First-principles data

Compound & Space group & System & Theory & Result & observed \\
\hline
hexagonal LiBaAs & P$\bar{6}$m2, hexagonal & - & DFT-r2SCAN & calculated band gap 1.0 eV & - \\
monoclinic CuAsO$_4$ & C2/c, monoclinic & element: Li & DFT-r2SCAN & mean binding energy of lithium in the interstices 4.43 eV/atom; V$_{avg}$ for Li intercalation 4.43 V; relative volume change on filling with lithium 3.1 %; number of Li atoms inserted per formula unit 1; decomposition energy after filling with lithium (negative if stable) 4 meV atom⁻¹ & - \\
rhombohedral CuCoSc$_2$O$_6$ & R3, rhombohedral & - & r2SCAN+rVV10 & magnetic moment per atom 0.2 μB/atom & - \\
FeCl3 & P63/mcm & - & r2SCAN+U+rVV10 & ΔE$_f$ -1.0 eV/atom & FeCl3 (molysite, R-3): formation enthalpy = -399.5 kJ/mol, or -1.035 eV/atom (298.15 K) \\
Pb7Br2Cl12 & P-6 & - & r2SCAN+rVV10 & calculated min. direct gap 4.00 eV & - \\
monoclinic K$_2$S$_2$O$_7$ & C2, monoclinic & - & DFT-HSE06 & calculated band gap 7.3 eV & - \\
YUAs2 & R-3m & - & DFT-r2SCAN & density ρ 7.90 g/cm^3; decomposition energy (negative if stable) -9 meV atom⁻¹; energy of cohesion 5.35 eV/atom; N(E$_F$) 0.27 per eV per atom & - \\
CdI2-type GeI$_2$ & P$\bar{3}$m1, trigonal & non-spin-polarized & r2SCAN+D4 & calculated min. direct gap 2.29 eV & GeI2 (P-3m1): band gap = 2.59 eV (optical measurement) \\
MgCuGa & Pnma & - & DFT-r2SCAN & density ρ 5.51 g/cm^3; energy of cohesion 3.00 eV/atom; N(E$_F$) 0.30 per eV per atom & - \\
hexagonal TaNbMoB$_6$ & P$\bar{6}$m2, hexagonal & - & DFT-r2SCAN & ΔE$_f$ -0.6 eV/atom & - \\
cubic GdHfOs$_2$ & Fm$\bar{3}$m, cubic & - & DFT-r2SCAN & bulk modulus B 184 GPa & - \\
hexagonal SrAu$_2$ & P6/mmm, hexagonal & - & DFT-PBE & atomic volume 26 Å3/atom & SrAu2 (Imma): volume = 24.15 Å³/atom (diffraction) \\
monoclinic BaSeF & C2/m, monoclinic & - & r2SCAN+rVV10 & ΔE$_f$ -2.9 eV/atom & - \\
orthorhombic Ba(OH)$_2$·H$_2$O & Cmc2$_1$, orthorhombic & - & r2SCAN+rVV10 & magnetic moment per atom 0.0 μB/atom & - \\
Nd4N2S3 & Pnnm & - & DFT-PBE & atomic volume 23 Å3/atom & - \\
hexagonal NaAcSe$_2$ & P6$_3$mc, hexagonal & - & an optimally tuned hybrid (PBE-based, with a spin-orbit correction) & calculated E$_g$^dir − E$_g$ (optimally tuned hybrid) 0.24 eV & - \\